Calculated properties

1. Sr2PbZrO6 (space group P2_1/c): DFT-r2SCAN magnetic moment 0.0 μB per atom
2. NiMn3N4 (space group Pm-3m): DFT-r2SCAN bulk modulus 223 GPa
3. BiGeTe3 (space group P-31m): DFT-HSE06 calculated band gap 0.8 eV
4. CaAgI3 (space group C2/m): DFT-r2SCAN volume 39 Å³ per atom
5. zinc silicate-I: r²SCAN, at 300 K with vibrations volume at 300 K with vibrations by r2SCAN 12.48 Å³ per atom; vs observed: volume = 12.42 Å³/atom (diffraction)
6. HoScZn(201) surface (space group Pnma): DFT-PBEsol work function 3.3 eV
7. Y3InN (space group Pm-3m): DFT-r2SCAN product of λ and the phonons' mean square energy in r2SCAN, with any correction for spin-orbit coupling 162 meV², logarithmic mean energy of the phonons that couple in r2SCAN, with any correction for spin-orbit coupling 21.4 meV
8. AlCrV2O8 (space group P-1): HSE06, on the structure from r²SCAN+U, of the electrons alone, at long wavelengths refractive index 2.230, birefringence 0.167